formula & symmetry & system & theory & remark & result & observed \\
\hline
VMnIrAu & Pmmm, no. 47 & - & DFT (PBEsol) & doubtful & Debye temperature from elastic wave velocities 402.6 K & - \\
Ta2Mn3Al & P4/mmm, no. 123 & (110) in-plane biaxial strain of -1.2% & rMS-RPBEl & - & calculated VBM–CBM gap 0.00 eV & - \\
Pt4CoNi5 & P4/mmm, no. 123 & - & DFT (PBEsol) & - & lowest zone-centre optic mode frequency (negative when imaginary) 51.42 cm^-1 & - \\
stillwellite-type PbBPO5 & - & - & r2SCAN meta-GGA & - & calculated smallest direct gap 5.224 eV & - \\
CoCuAl & F-43m, no. 216 & - & SOGGA & - & volume 13.5 Å3/atom & - \\
Fe3Sn & P63/mmc, no. 194 & (10-10) in-plane biaxial strain of -0.5% & HSEsol & - & total magnetic moment per atom 2.13 μ_B/atom & Fe3Sn (P63/mmc): net moment 1.7 μB/atom (at 2 K, by SQUID magnetometry, on a single crystal) \\
KRhSe2 & R-3m & -1% uniaxial strain along [0001] & HSE06 hybrid DFT & - & average lateral strain 0.203 % & - \\
Ru4Rh3Co & Pm & +1.6% biaxial strain in the (001) plane & MACE-MPA-0 (machine-learned potential) & - & total energy per atom referenced to zero strain 12.93 meV per atom; direction-averaged in-plane stress σ_ip (positive for tension) 9.085 GPa & - \\
Sr2ZrIrO6 & C2/m, no. 12 & P = 6 GPa & DFT (PBEsol) & - & calculated VBM–CBM gap 0.00 eV & - \\
Ni2MoTe6 & C2/m & - & rVV10 & not the ground state; doubtful: the cells may differ in a second way, such as a distortion that only some of them made, so their differences needn't come from the stated change & total magnetic moment per atom 0.10 μ_B/atom & - \\
Nb5W4Co & P4/mmm & +3% biaxial strain in the (100) plane & r2SCAN meta-GGA & not the ground state; doubtful & lattice constant c 16.33 Å; density 12.36 g/cm3; average nearest-neighbor distance 2.792 Å; shortest W–neighbor distance in the first coordination shell 2.797 Å; maximum distance from W to its first-shell neighbors 3.350 Å; out-of-plane strain ε_⊥ for the (100) orientation -2.423 % & - \\
Ti6AgSe8 & R-3, no. 148 & - & DFT (PBEsol) & - & second-order elastic constant C33 126.0 GPa; second-order elastic constant C44 9.96 GPa; ν_VRH 0.417; longitudinal sound velocity v_l (polycrystalline) 3.548 km/s; polycrystalline transverse sound velocity 1.335 km/s; Debye temperature from elastic wave velocities 163.2 K & - \\
Rb2AuI3Br2 & P-1, no. 2 & - & DFT (PBEsol) & - & calculated smallest direct gap 0.309 eV & - \\
MoAs2 & Cmc21, no. 36 & (001) in-plane biaxial strain of -2% & r2SCAN meta-GGA & - & length of lattice vector a 3.211 Å; lattice constant b 11.53 Å; lattice constant c 5.403 Å; density 8.161 g/cm3; average nearest-neighbor distance 2.451 Å; shortest As–neighbor distance in the first coordination shell 2.398 Å & - \\
Sr2Au3AlSi4 & P-4m2, no. 115 & - & SevenNet-l3i5 (machine-learned potential) & - & lowest zone-centre optic mode frequency (negative when imaginary) 36.11 cm^-1 & - \\
KBrCl6 & C2/m, no. 12 & - & revPBE0 & - & calculated smallest direct gap 4.132 eV & - \\
Na2Ta2Se3S & P3m1, no. 156 & - & DFT (PBEsol) & - & second-order elastic constant C13 38.32 GPa; second-order elastic constant C33 121.4 GPa; second-order elastic constant C44 38.42 GPa; ν_VRH 0.238; longitudinal sound velocity v_l (polycrystalline) 4.318 km/s; polycrystalline transverse sound velocity 2.532 km/s & - \\
VOCl & - & sheet, +1.2% biaxial strain in its plane & PET-OMat-S (machine-learned potential) & - & total energy per atom referenced to zero strain 2.698 meV per atom; average in-plane stress σ_2D (+ tensile, − compressive) 1.630 N/m & - \\
CrRu5Si4 & P4/mmm, no. 123 & - & r²SCAN+rVV10 & not the ground state & total magnetic moment per atom 0.25 μ_B/atom & - \\
Ba2SrCaSe3S & P1, no. 1 & - & DFT (PBEsol) & - & volume 30.4 Å3/atom & - \\
PbGe3 & P-4m2, no. 115 & (110) in-plane biaxial strain of -0.5% & DFT (PBEsol) & - & N(E) within ~0.2 eV of E_F 0.117 states/eV per atom; total energy per atom referenced to zero strain 0.318 meV per atom; direction-averaged in-plane stress σ_ip (positive for tension) -0.383 GPa & - \\
Tl2NbO3F & I4mm, no. 107 & - & HSE06 hybrid DFT & - & heat of formation -2.10 eV atom⁻¹ & - \\
C2H8CdI2N4O2 & P21/c, no. 14 & - & SevenNet-l3i5+D3(BJ) (machine-learned potential) & - & G_Hill 5.12 GPa; Young's modulus (Voigt–Reuss–Hill average) 13.60 GPa; ν_VRH 0.328; longitudinal sound velocity v_l (polycrystalline) 2.504 km/s; polycrystalline transverse sound velocity 1.268 km/s; Debye temperature from elastic wave velocities 178.4 K & - \\
Al7N2P5 & I-4m2, no. 119 & cell parameters taken from Ga7N2P5 & DFT (PBEsol) & - & calculated smallest direct gap 0.829 eV & - \\